Computed values

GGA-PBE gives Pb<sub>2</sub>ZrTiO<sub>6</sub> [P4mm] a lattice constant a of 5.660 Å, a lattice constant c of 4.472 Å, a density of 7.528 g/cm³, a mean distance to the nearest neighbour of 2.042 Å, a shortest distance from O to its first shell of neighbours of 1.742 Å and a longest distance from O to its first shell of neighbours of 2.106 Å.
When Sb (Pm-3m) is measured, a = 3.16 Å (diffraction). When Sb (A7, R-3m) is measured, the density is 6.62 g/cm³. DFT-LDA predicts that simple cubic Sb has a lattice constant a of 3.040 Å, a density of 7.193 g/cm³ and a mean distance to the nearest neighbour of 3.040 Å.
GGA-PBEsol predicts that HfZr<sub>2</sub>O<sub>6</sub> [I4/mmm] (under 12 GPa) has a lattice constant a of 3.522 Å, a lattice constant c of 14.94 Å, a density of 8.187 g/cm³, a mean distance to the nearest neighbour of 2.154 Å, a shortest distance from Zr to its first shell of neighbours of 2.160 Å and a longest distance from Zr to its first shell of neighbours of 2.161 Å.
GGA-PBE predicts that PrFe3Ge2 [P6/mmm] has a lattice constant a of 5.350 Å and a lattice constant c of 3.871 Å.
GGA-PBEsol gives SnPbGeSi [Pmm2] (under biaxial strain of -3% in the (001) plane) a lattice constant a of 4.213 Å, a lattice constant b of 4.219 Å, a lattice constant c of 19.03 Å, a density of 6.285 g/cm³, a mean distance to the nearest neighbour of 2.623 Å and a shortest distance from Pb to its first shell of neighbours of 2.645 Å.
PBE+U gives CoNi<sub>3</sub>O<sub>6</sub> [Pm] a lattice constant a of 5.922 Å, a lattice constant b of 2.987 Å, a lattice constant c of 5.957 Å and a β of the conventional cell of 107.4 °.
r²SCAN+D3(BJ) predicts that B<sub>8</sub>N<sub>5</sub>P<sub>3</sub> [P3m1] has a lattice constant a of 2.554 Å, a lattice constant c of 29.34 Å, a density of 2.500 g/cm³ and a mean distance to the nearest neighbour of 1.631 Å.
GGA-PBEsol predicts that La<sub>2</sub>AuAgAl<sub>6</sub> [P4mm] (under uniaxial strain of -1% in the [010] direction) has a lattice constant a of 4.319 Å, a lattice constant c of 10.99 Å, a density of 6.032 g/cm³, a mean distance to the nearest neighbour of 2.666 Å, a shortest distance from Al to its first shell of neighbours of 2.493 Å and a longest distance from Al to its first shell of neighbours of 2.698 Å.
GGA-PBEsol predicts that Co2Ni3Si10 [R-3m] (-1.6% biaxial strain in the (0001) plane) has a lattice constant a of 3.713 Å, a lattice constant c of 46.92 Å, a density of 5.111 g/cm³, a mean distance to the nearest neighbour of 2.272 Å, a shortest distance from Ni to its first shell of neighbours of 2.274 Å and a longest distance from Ni to its first shell of neighbours of 2.408 Å.
GGA-PBEsol predicts that Ti<sub>3</sub>MoSi<sub>3</sub>Ge [Pm] has a lattice constant a of 4.446 Å, a lattice constant b of 3.493 Å, a lattice constant c of 7.528 Å, a density of 5.632 g/cm³, a mean distance to the nearest neighbour of 2.549 Å and a β of the conventional cell of 91.15 °.
Experiment gives Ba2LaCu3O7 (Pmmm) a = 3.897, b = 3.934, c = 11.791 Å (X-ray powder diffraction, on the paper's own axes). r²SCAN predicts that orthorhombic Ba<sub>2</sub>LaCu<sub>3</sub>O<sub>7</sub> (under 5 GPa) has a lattice constant a of 3.841 Å, a lattice constant b of 3.888 Å, a lattice constant c of 11.56 Å, a density of 6.887 g/cm³, a mean distance to the nearest neighbour of 2.084 Å and a shortest distance from O to its first shell of neighbours of 1.841 Å.
GGA-PBEsol predicts that Bi<sub>3</sub>Fe<sub>2</sub>AlO<sub>9</sub> [Cmmm] has a lattice constant a of 5.376 Å, a lattice constant b of 16.19 Å, a lattice constant c of 3.775 Å, a density of 9.192 g/cm³ and a mean distance to the nearest neighbour of 2.016 Å.
When MoN (phase not stated) is measured, the density is 9180 kg/m³, or 9.18 g/cm³. GGA-PBE gives NiAs-type MoN [P6<sub>3</sub>/mmc] a lattice constant a of 2.858 Å, a lattice constant c of 5.689 Å, a density of 9.074 g/cm³ and a mean distance to the nearest neighbour of 2.178 Å.
DFT-LDA gives In<sub>4</sub>NAs<sub>3</sub> [Pmm2] (under biaxial strain of +2% in the (010) plane) a lattice constant a of 4.135 Å, a lattice constant b of 8.116 Å, a lattice constant c of 5.811 Å, a density of 5.944 g/cm³, a mean distance to the nearest neighbour of 2.398 Å and a shortest distance from As to its first shell of neighbours of 2.571 Å.
GGA-PBEsol predicts that Al4P3As [R3m] has a lattice constant a of 3.905 Å, a lattice constant c of 76.52 Å, a density of 2.719 g/cm³, a mean distance to the nearest neighbour of 2.378 Å, a shortest distance from Al to its first shell of neighbours of 2.368 Å and a longest distance from Al to its first shell of neighbours of 2.454 Å.
GGA-PBE predicts that AuCdSb [F-43m] has a lattice constant a of 6.675 Å, a density of 9.630 g/cm³, a mean distance to the nearest neighbour of 2.890 Å, a shortest distance from Au to its first shell of neighbours of 2.890 Å and a longest distance from Au to its first shell of neighbours of 2.890 Å.